DFT results

Task: estimate the DFT (PBEsol) result for Cs<sub>2</sub>CoSe<sub>2</sub> in Ibam (+0.8% biaxial strain in the (100) plane) (remark: not the ground state).
Answer: net magnetic moment μ 0.60 Bohr magnetons per atom

Q: What does PW91 give for cubic SrTiO<sub>3</sub> in Pm-3m (-1.5% uniaxial strain along [111])?
A: The calculated E<sub>g</sub> (direct) is 2.091 eV.
When unstrained SrTiO3 (cubic perovskite, Pm-3m) is measured, the smallest direct gap is 3.75 eV (Γ-Γ).

Q: What does DFT-LDA give for Ge<sub>2</sub>Sc<sub>2</sub>O<sub>5</sub> in P-3m1 (remark: doubtful: it includes the strain energy of another functional's geometry)?
A: The ΔH<sub>f</sub> is -2.40 eV/atom.

Task: estimate the GFN1-xTB (tight binding) result for Ga2Al3P3As2 in R3m (+0.75% biaxial strain in the (0001) plane).
Answer: E<sub>strained</sub> − E<sub>unstrained</sub> 1.080 meV atom⁻¹ and ⟨σ<sub>∥</sub>⟩ (tension positive) 1.027 GPa

Q: What does r2SCAN meta-GGA give for HfO<sub>2</sub> in Pca2<sub>1</sub> (at 9 GPa)?
A: The volumetric mass density is 11.00 g/cm3, the mean nearest-neighbor separation is 2.036 Å and the shortest Hf–X distance (X any atom) is 2.008 Å.
Experimentally, HfO2 (phase not stated) at ambient pressure has a density of 10.108 g/cm³ (X-ray diffraction).

Task: estimate the WC result for AlAs (-1% biaxial strain in the (001) plane).
Answer: cell volume per atom 22.7 Å³/atom
In the lab, unstrained AlAs (F-43m) shows a volume of 22.67 Å³/atom (diffraction).

Task: estimate the DFT (PBE) result for InN.
Answer: lowest optical-branch frequency at the BZ center (negative for an imaginary mode) 83.92 cm-1

Q: What does r2SCAN meta-GGA give for TiGeSiO6 in P2 (-3% biaxial strain in the (001) plane)?
A: The lattice parameter a is 5.118 Å, the unit-cell parameter b is 5.753 Å, the cell length c is 5.540 Å, the volumetric mass density is 2.787 g/cm3, the mean nearest-neighbor separation is 1.668 Å and the shortest Si–X distance (X in the first shell) is 1.601 Å.

Task: estimate the DFT (PBE) result for W<sub>6</sub>ZnSiSe<sub>6</sub> in P-6 (+0.75% uniaxial strain along [0001]).
Answer: average lateral strain -0.251 %

Task: estimate the PET-MAD-S 1.6+D3(BJ) (machine-learned potential) result for ordered AlSe<sub>0.75</sub>S<sub>0.25</sub> in P-6m2 (remark: without LO-TO splitting).
Answer: top zone-centre optical mode 458 cm-1

Q: What does PET-MAD-S 1.6 (machine-learned potential) give for ordered Ta<sub>0.4</sub>Nb<sub>0.6</sub>N in Cm (-2% biaxial strain in the (001) plane)?
A: The cell volume per atom is 10.5 Å³/atom.

Q: What does DFT (PBEsol) give for Zr<sub>4</sub>Al<sub>3</sub>C<sub>6</sub> in P6<sub>3</sub>/mmc (+3% uniaxial strain along [0001])?
A: The electronic density of states near the Fermi level (within about 0.4 eV) is 0.103 states/eV per atom, the E<sub>strained</sub> − E<sub>unstrained</sub> is 10.99 meV atom⁻¹ and the uniaxial stress σ (positive in tension) is 9.728 GPa.

Task: estimate the PET-MAD-S 1.6 (machine-learned potential) result for CsCl-type MgPd (remark: without LO-TO splitting).
Answer: top zone-centre optical mode 240 cm-1

Task: estimate the DFT (PBE) result for PtNiGe in Pm (-0.8% biaxial strain in the (010) plane).
Answer: electronic density of states near the Fermi level (within about 0.4 eV) 0.306 states/eV per atom, E<sub>strained</sub> − E<sub>unstrained</sub> 0.517 meV atom⁻¹ and ⟨σ<sub>∥</sub>⟩ (tension positive) -0.756 GPa

Q: What does MACE-MPA-0 (machine-learned potential) give for YScInN<sub>3</sub> in P3m1?
A: The cell volume per atom is 13.1 Å³/atom.

Q: What does DFT (PBEsol) give for Ag2InSn in P4/mmm?
A: The cell volume per atom is 20.3 Å³/atom.

Q: What does r2SCAN+rVV10 give for RuO<sub>4</sub> in P-43n (at 0.5 GPa)?
A: The electron effective mass is 2.11 m0.

Task: estimate the rigid-ion Morse (force field) result for TiSnSi<sub>2</sub>O<sub>8</sub> in Immm.
Answer: cell volume per atom 9.7 Å³/atom

Q: What does DFT (PBE) give for Sn3Si in R3m?
A: The ΔH<sub>f</sub> is 0.12 eV/atom.

Task: estimate the PET-OMat-S+D3(BJ) (machine-learned potential) result for ordered LiTa<sub>0.5</sub>Nb<sub>0.5</sub>O<sub>3</sub> in I4mm (+0.75% biaxial strain in the (001) plane).
Answer: E<sub>strained</sub> − E<sub>unstrained</sub> 1.087 meV atom⁻¹ and ⟨σ<sub>∥</sub>⟩ (tension positive) 1.889 GPa

Q: What does DFT (PBE) give for Ge<sub>4</sub>Si<sub>3</sub>C in P3m1?
A: The lattice parameter a is 3.791 Å, the cell length c is 12.58 Å, the volumetric mass density is 4.104 g/cm3 and the mean nearest-neighbor separation is 2.264 Å.

Q: What does r2SCAN meta-GGA give for WMoP2I2 in P-6m2?
A: The electronic density of states near the Fermi level (within about 0.2 eV) is 0.673 states/eV per atom.

Q: What does DFT (PBE) give for a 2D form of PtS<sub>2</sub> (remark: without LO-TO splitting)?
A: The top zone-centre optical mode is 324 cm-1.

Q: What does DFT (PBE) give for half-Heusler MnPdSb in F-43m (no spin)?
A: The cell volume per atom is 18.5 Å³/atom.
Measurements on MnPdSb (F-43m) find a volume of 20.16 Å³/atom (diffraction).